First-principles data

Task: estimate the MACE-MPA-0 (machine-learned potential) result for Ba2CaNb3O9 (space group Cmmm).
Answer: cell volume per atom 13.9 A^3/atom

Q: What does DFT (PBEsol) give for stannite CZGeS?
A: The cell volume per atom is 18.1 A^3/atom.

Q: What does Stillinger-Weber (force field) give for CdZn2S2Se (space group I-4m2) (-1% uniaxial deformation along [100])?
A: The cell volume per atom is 22.5 A^3/atom.

Task: estimate the r²SCAN+D4 result for Ag2InGaO4 (space group P2/m).
Answer: cell volume per atom 13.2 A^3/atom

Task: estimate the PBE+D3(BJ) result for Nb2Mo2Se5Te3 (space group Pm).
Answer: cell volume per atom 22.0 A^3/atom

Task: estimate the DFT (PBE) result for Na4TeO5 (space group P-1) (-1.2% biaxial strain in the (100) plane).
Answer: cell volume per atom 12.6 A^3/atom
Measurements on unstrained Na4TeO5 (P-1) find a volume of 11.88 Å³/atom (diffraction).

Task: estimate the PBE+D3(BJ) result for AsF4I (space group P4/nmm).
Answer: cell volume per atom 21.1 A^3/atom

Task: estimate the PET-OMAD-S (machine-learned potential) result for InNaO (space group P4/mmm) (-1% (001) biaxial strain).
Answer: cell volume per atom 16.4 A^3/atom

Task: estimate the MACE-MPA-0 (machine-learned potential) result for Y3LuO6 (space group Cm).
Answer: cell volume per atom 13.6 A^3/atom

Q: What does DFT (LDA) give for TiSi3C4 (space group P3m1)?
A: The cell volume per atom is 10.8 A^3/atom.

Q: What does Stillinger-Weber (force field) give for CdHgSe2 (space group P-4m2) (+0.5% biaxial strain in the (001) plane)?
A: The cell volume per atom is 28.1 A^3/atom.

Task: estimate the DFT (PBEsol) result for ordered Ga0.5Al0.5N (space group P3m1).
Answer: cell volume per atom 10.9 A^3/atom

Q: What does PBE+D3(BJ) give for CaSn2ZnO4 (space group P4mm)?
A: The cell volume per atom is 15.1 A^3/atom.

Task: estimate the DFT (PBEsol) result for Ba2LaCu2VO8 (space group P4/mmm).
Answer: cell volume per atom 12.6 A^3/atom

Q: What does PET-MAD-S 1.6 (machine-learned potential) give for CdSnHg2Se4 (space group Pmmm)?
A: The cell volume per atom is 24.3 A^3/atom.

Q: What does DFT (PBEsol) give for PdCuAuSn (space group Pmm2)?
A: The cell volume per atom is 16.0 A^3/atom.

Task: estimate the PET-OMat-S (machine-learned potential) result for Ga4NPAs2 (space group R3m).
Answer: cell volume per atom 19.9 A^3/atom

Q: What does PET-OMAD-S (machine-learned potential) give for ordered Sc0.875In0.125N (space group C2/m) (+2.25% uniaxial deformation along [010])?
A: The cell volume per atom is 11.5 A^3/atom.

Q: What does DFT (r2SCAN) give for KBiZrTiO6 (space group Cm)?
A: The cell volume per atom is 17.0 A^3/atom.

Q: What does DFT (r2SCAN) give for K2AgLuCl6 (space group Fm-3m)?
A: The cell volume per atom is 28.9 A^3/atom.

Q: What does PET-OMat-S (machine-learned potential) give for CoNiPCl (space group P3m1)?
A: The cell volume per atom is 15.6 A^3/atom.

Task: estimate the DFT (PBE) result for ordered Sn1.5Ge1.5N4 (space group Imm2).
Answer: cell volume per atom 12.3 A^3/atom

Task: estimate the DFT (PBE) result for SnGe2Se3 (space group Cm) (-1.6% (001) biaxial strain).
Answer: cell volume per atom 25.1 A^3/atom

Q: What does DFT (PBEsol) give for BeHg2Zn (space group P21)?
A: The cell volume per atom is 17.8 A^3/atom.